Calculated properties

Within r2SCAN, GdPd2Cd [Fm-3m] is found to have a calculated E_gap of 0.0 eV. PrSmMg2Ag4 [P4/mmm] was studied in PBE (remark: 4f levels left out), where its calculated E_gap equals 0.0 eV. Measurements on K4Mn3F12 (I41/amd) find a volume of 14.97 Å³/atom (diffraction). Within PBE, K4Mn3F12 [I4/mmm] is found to have an average volume per atom of 16 Å³/atom. Within r2SCAN+D4, cubic NO2 [Im-3] is found to have a lattice energy of 45.9 kJ/mol.